First-principles data

InCsCl2 in Cmcm by DFT (PBE) → lattice constant a 4.421 Å, lattice constant b 22.11 Å, lattice constant c 6.202 Å, density 3.491 g/cm³, mean distance to the nearest neighbour 3.171 Å, shortest distance from Cl to its first shell of neighbours 3.008 Å
Sn2CoPd5 in Pmm2, 2.5 GPa by DFT (PBE) → lattice constant a 4.603 Å, lattice constant b 5.714 Å, lattice constant c 4.797 Å, density 10.90 g/cm³, mean distance to the nearest neighbour 2.755 Å, mean distance from the Pd site to its 12 nearest neighbours 2.820 Å
BaCs4Br6 in R-3c, ε_[11-20] = +2.4%, uniaxial by DFT (PBE) → lattice constant a 14.29 Å, lattice constant c 17.67 Å, density 3.603 g/cm³, mean distance to the nearest neighbour 3.395 Å, shortest distance from Cs to its first shell of neighbours 3.639 Å, longest distance from Cs to its first shell of neighbours 4.163 Å
HgCdS2 in P-4m2, ε_[110] = -2%, uniaxial by DFT (PBEsol) → lattice constant a 4.127 Å, lattice constant c 5.894 Å, density 6.242 g/cm³, mean distance to the nearest neighbour 2.530 Å, shortest distance from Cd to its first shell of neighbours 2.525 Å, longest distance from Cd to its first shell of neighbours 2.525 Å
α-aluminium fluoride in R-3c by DFT (PBEsol) → lattice constant a 4.946 Å, lattice constant c 12.51 Å, density 3.157 g/cm³, mean distance to the nearest neighbour 1.808 Å [expt.: a = 4.92 Å (hexagonal), density = 3.1 g/cm³ (trigonal)]
KLiNb2Se4 in P-3m1, +2% uniaxial strain along [11-20] by DFT (PBEsol) → lattice constant a 3.527 Å, lattice constant c 14.74 Å, density 5.657 g/cm³, mean distance to the nearest neighbour 2.680 Å, shortest distance from K to its first shell of neighbours 3.176 Å, longest distance from K to its first shell of neighbours 3.593 Å
Co7Fe in Cmm2 by DFT (PBE) → lattice constant a 4.988 Å, lattice constant b 8.130 Å, lattice constant c 4.314 Å, density 8.892 g/cm³, mean distance to the nearest neighbour 2.470 Å, shortest distance from Co to its first shell of neighbours 2.460 Å
TaOTe in Cmmm by DFT (PBE) → lattice constant a 6.782 Å, lattice constant b 10.02 Å, lattice constant c 3.322 Å, density 9.545 g/cm³, mean distance to the nearest neighbour 2.318 Å
ε-niobium nitride, relaxed from P63/mmc polymorph 1 by r2SCAN meta-GGA → lattice constant a 2.980 Å, lattice constant c 11.25 Å, density 8.206 g/cm³, mean distance to the nearest neighbour 2.213 Å, shortest distance from Nb to another atom 2.203 Å [expt.: a = 2.956, c = 11.27 Å (NbN I, hexagonal); NbN (fcc, Fm-3m): density = 8.4 g/cm³ (298 K)]
Ge2SeTe in Cm, Cm-ordered, unlike-pair fraction 39% by r2SCAN meta-GGA → lattice constant a 13.74 Å, lattice constant b 4.062 Å, lattice constant c 11.89 Å, density 5.634 g/cm³, mean distance to the nearest neighbour 2.688 Å, β of the conventional cell 110.3 °
V2Bi2BaO9 in Cmc21 by PBE+U → lattice constant a 22.26 Å, lattice constant b 6.183 Å, lattice constant c 6.541 Å
silicon-III by DFT-LDA → lattice constant a 6.574 Å, density 2.627 g/cm³, mean distance to the nearest neighbour 2.328 Å [expt.: a = 6.636 Å (Si(III), cI16, metastable phase made under pressure), density = 2.559 g/cm³ (Si-III (gamma), cubic, metastable, after pressure release)]
WCuPb2O6 in I4/m by DFT (PBEsol) → lattice constant a 5.335 Å, lattice constant c 8.876 Å, density 9.963 g/cm³, mean distance to the nearest neighbour 2.077 Å, shortest distance from Cu to its first shell of neighbours 1.944 Å, longest distance from Cu to its first shell of neighbours 1.944 Å
TiZr2HfO8 in I-42m by DFT (PBE) → lattice constant a 5.057 Å, lattice constant c 10.52 Å, density 6.626 g/cm³, mean distance to the nearest neighbour 1.987 Å
Al2Ga2Sb3As in Fmm2 by DFT (PBE) → lattice constant a 8.639 Å, lattice constant b 8.640 Å, lattice constant c 12.17 Å, density 4.634 g/cm³, mean distance to the nearest neighbour 2.580 Å
Mo2W in P-3m1, ε_[0001] = +3%, uniaxial by DFT (PBEsol) → lattice constant a 4.400 Å, lattice constant c 2.800 Å, density 13.29 g/cm³, mean distance to the nearest neighbour 2.705 Å, shortest distance from W to its first shell of neighbours 2.707 Å, longest distance from W to its first shell of neighbours 2.800 Å
SnSi2 in P-3m1 by DFT (PBEsol) → lattice constant a 4.010 Å, lattice constant c 10.31 Å, density 4.043 g/cm³, mean distance to the nearest neighbour 2.452 Å, shortest distance from Sn to another atom 2.585 Å
Ag3Li2 in I4/mmm by DFT (PBEsol) → lattice constant a 3.211 Å, lattice constant c 14.93 Å, density 7.282 g/cm³, mean distance to the nearest neighbour 2.680 Å, shortest distance from Li to its first shell of neighbours 2.670 Å, longest distance from Li to its first shell of neighbours 3.211 Å
Sn2Ga3Fe5 in Cmcm by DFT (PBE) → lattice constant a 4.234 Å, lattice constant b 12.26 Å, lattice constant c 11.67 Å
O3-sodium cobalt oxide in R-3m by DFT (PBEsol) → lattice constant a 2.890 Å, lattice constant c 15.38 Å, density 5.100 g/cm³, mean distance to the nearest neighbour 2.023 Å, shortest distance from Co to another atom 1.925 Å [expt.: a = 2.886, c = 15.587 Å (O3-type layered, 300 K, hexagonal setting, synchrotron powder XRD)]
Ru2SrBaO6 in Amm2 by DFT (PBEsol) → lattice constant a 7.448 Å, lattice constant b 3.242 Å, lattice constant c 10.31 Å, density 6.979 g/cm³, mean distance to the nearest neighbour 2.105 Å
MoTaSe4 in P-6m2, ε_[11-20] = +0.8%, uniaxial by rev-vdW-DF2 → lattice constant a 3.377 Å, lattice constant c 12.96 Å, density 7.655 g/cm³, mean distance to the nearest neighbour 2.568 Å, shortest distance from Se to its first shell of neighbours 2.550 Å, longest distance from Se to its first shell of neighbours 2.593 Å
WGeSi in Cm, ε_[100] = +1.2%, uniaxial by DFT (PBEsol) → lattice constant a 12.36 Å, lattice constant b 4.601 Å, lattice constant c 4.610 Å, density 11.03 g/cm³, mean distance to the nearest neighbour 2.626 Å, shortest distance from Ge to its first shell of neighbours 2.632 Å
Ta3NbO10 in Pm, +0.8% biaxial strain in the (001) plane by DFT-LDA → lattice constant a 3.881 Å, lattice constant b 3.837 Å, lattice constant c 12.81 Å, density 6.926 g/cm³, mean distance to the nearest neighbour 1.887 Å, shortest distance from Nb to its first shell of neighbours 1.796 Å